First-principles data

| Crystal | Space group | System | Functional | Remark | Theoretical E_gap [eV] | lab value |
|---|---|---|---|---|---|---|
| ordered Cs0.5Li0.5Br | P4/nmm | (100) face, d_slab = 10.5 Å | HSE06@PBE | - | 5.36 | - |
| W2MoN3 | Cm | (010) surface, 4.3 Å film | r2SCAN+D3(BJ)-ATM | - | 0.00 | - |
| TiTaO4 | I41md | (110) surface, 9.5 Å film | PBEsol | - | 0.16 | - |
| AuP2I | Pmma | - | PBEsol | - | 0.00 | - |
| antifluorite K2PtCl6 | Fm-3m | (111) face, d_slab = 11.5 Å | HSE06@PBE | - | 3.35 | - |
| rock-salt MgSe | Fm-3m | (001) surface, 16.3 Å film | HSE06@PBE | - | 2.78 | bulk MgSe (zinc blende, F-43m): band gap 4.05 eV (300 K) |
| ordered AlSb0.75As0.25 | P-43m | - | LDA | - | 0.68 | - |
| γ-GaSe | - | 2D sheet, 3-layer slab | r2SCAN | - | 1.71 | GaSe (R3m): band gap 2.3 eV (film, doped, 3 layers, 77 K, Scanning tunnelling spectroscopy) |
| BiSbSeTe2 | R3m | 2D sheet, 2-layer slab | PBE+D3(BJ) | - | 0.43 | - |
| PtNiSi | P3m1 | (11-20) face, d_slab = 5.8 Å | RPBE | - | 0.00 | bulk PtNiSi (P-62m): band gap 0 eV (metallic, no gap) |
| ordered Sn0.75Ge0.25Te | R3m | - | PBE | doubtful: the gap is so narrow that the bands may be crossed or inverted | 0.10 | - |
| rhombohedral In2O3 | - | (0001) face, d_slab = 14.8 Å | PBE0@PBE | - | 3.17 | bulk In2O3 (corundum type, R-3c): band gap 3.0 eV (approximate) |
| LiBGeO4 | I-4 | (100) surface, 11.4 Å film | LDA | - | 3.31 | - |
| YMn6Sn2Ge4 | P-6m2 | - | PBEsol | - | 0.00 | - |
| Ni3Fe | I4/mmm | - | PBEsol | - | 0.00 | - |
| CoPd2Ni | Pmm2 | (110) face, d_slab = 10.6 Å | r2SCAN | - | 0.00 | - |